Simulation summary

| formula | space group | case | functional | remark | result | lab value |
|---|---|---|---|---|---|---|
| Li₂TiBr₆ | P-31m | lattice fixed to that of Li₂HfBr₆ | TASK | doubtful | electron effective mass 2.95 mₑ | - |
| 4H-SnS₂ | - | at 2 gigapascals | r²SCAN+D3(BJ) | - | relative volume change -5.513 % | - |
| BiSbSeTe₂ | C2 | at 2 gigapascals | B3LYP | - | calculated bandgap energy 0.0 eV | - |
| Fe5CoRh2 | I4/mmm | - | hybrid DFT (HSE06) | - | density of electronic states g(E) within roughly 0.2 eV on either side of the Fermi level 0.193 states/eV per atom; spin polarisation near the Fermi level -11.51 %; highest spin magnetic moment among all atomic sites 3.403 μB | - |
| Zn2PbSe4 | I-4 | on the lattice of Zn2SnSe4 | GW (G₀W₀@HSE06) | - | calculated smallest direct gap 1.088 eV | - |
| ReRuIr4 | P2/m | - | PBEsol+SOC | - | density of electronic states g(E) within roughly 0.2 eV on either side of the Fermi level 0.773 states/eV per atom | - |
| Ag₄Co | Ibam | ε_[100] = +1.5%, uniaxial | MS1 | - | density of electronic states g(E) within roughly 0.2 eV on either side of the Fermi level 0.363 states/eV per atom; spin polarisation near the Fermi level -22.19 %; highest spin magnetic moment among all atomic sites 1.990 μB | - |
| YScSe | P4/nmm | (001) plane strained biaxially by +1.6%, remaining dimensions unchanged | MACE-MPA-0 (machine-learned potential) | - | strain energy Es 6.411 meV atom⁻¹; average in-plane stress (tensile positive) 2.808 GPa | - |
| Pb₅GeO₈ | P-1 | (001) plane strained biaxially by +2%, remaining dimensions unchanged | vdW-DF-cx | - | electron effective mass 1.44 mₑ | - |
| Co₃AgCu₂Au₂ | R3m | - | hybrid DFT (HSE06) | - | total magnetic moment per atom 0.8 μB per atom | - |
| SbOCl | P4/nmm | - | DFT (r2SCAN) | - | ΔHf -1.3 eV per atom | SbOCl (P21/c): formation enthalpy -374 kJ/mol |
| Sr₃LaRuZnO₈ | Amm2 | +0.8% (100) biaxial strain | DFT (r2SCAN) | - | total magnetic moment per atom 0.2 μB per atom | - |
| CaZnO₂ | Pmmn | - | rigid-ion Morse (force field) | - | V/N 11 Å³/atom | - |
| Pd3Co3Ni | I4mm | - | EAM (force field) | - | softest optical mode frequency at q = 0 (negative if unstable) 72.34 1/cm | - |
| Co4Ni | Immm | +2% biaxial strain in the (100) plane | EAM (force field) | - | V/N 12 Å³/atom | - |
| HfMn2As2 | I4/mmm | -0.5% biaxial strain in the (110) plane | DFT (r2SCAN) | - | lattice strain perpendicular to the (110) planes 0.583 % | - |
| Y₂WCo₂ | Immm | - | PET-OMat-S (machine-learned potential) | - | B0 109 GPa | - |
| pyrochlore Lu₂Ru₂O₇ | - | - | MVS | - | total magnetic moment per atom 0.4 μB per atom | - |
| InBN₂ | P3m1 | - | PET-MAD-S 1.6 (machine-learned potential) | doubtful: the cell is unstable against strain in DFT | elastic constant C11 1.40 GPa; elastic constant C12 377.6 GPa; elastic constant C13 116.1 GPa; elastic constant C33 570.5 GPa; elastic constant C44 42.75 GPa | - |
| Y₂ScInN | P4/mmm | - | DFT (LDA) | - | density of electronic states g(E) within roughly 0.2 eV on either side of the Fermi level 0.455 states/eV per atom | - |
| ScTiNi₂ | P4/mmm | - | DFT (PBEsol) | - | V/N 14 Å³/atom | - |
| BaMnAs | P4/nmm | at 4.5 gigapascals | DFT (LDA) | - | density of electronic states g(E) within roughly 0.2 eV on either side of the Fermi level 0.557 states/eV per atom; spin polarisation near the Fermi level -32.10 %; highest spin magnetic moment among all atomic sites 1.738 μB | - |
| Ru₈Si | I4/mmm | - | DFT (PBEsol) | - | softest optical mode frequency at q = 0 (negative if unstable) 131.5 1/cm | - |
| UFe3B2 | P6/mmm | - | rSCAN | - | density of electronic states g(E) within roughly 0.2 eV on either side of the Fermi level 0.479 states/eV per atom | - |
| CaNiSi₂ | P6₃/mmc | uniaxially strained by +2% along [0001], zero transverse strain | DFT (r2SCAN) | - | calculated bandgap energy 0.0 eV | - |
| Ni₃In | P6₃/mmc | +4.5% (0001) biaxial strain | MS-B86bl | - | total magnetic moment per atom 0.2 μB per atom | - |
| C15 HfW2 | Fd-3m | - | DFT (PBEsol) | - | Poisson's ratio νH in the Hill approximation 0.315; isotropic aggregate VP 4.672 km s⁻¹; S-wave velocity of the polycrystalline material 2.427 km s⁻¹; Debye temperature from elastic wave velocities 309.2 K | - |
| MgPb₄S₃Se₂ | I4/mmm | - | DFT (PBEsol) | - | V/N 26 Å³/atom | - |
| CsSrP | P4/nmm | - | mBEEF | - | electron effective mass 0.41 mₑ | - |
| Sr₃Al₂In₄ | C2/m | - | hybrid DFT (HSE06) | - | density of electronic states g(E) within roughly 0.2 eV on either side of the Fermi level 0.307 states/eV per atom | - |
| PICl6 | P-421m | at 4 GPa | rev-vdW-DF2 | - | V/N 25 Å³/atom | - |
| PdPtLiZn | I4/mmm | lattice fixed to that of PdPtAuZn | vdW-DF2 | - | density of electronic states g(E) within roughly 0.2 eV on either side of the Fermi level 0.314 states/eV per atom | - |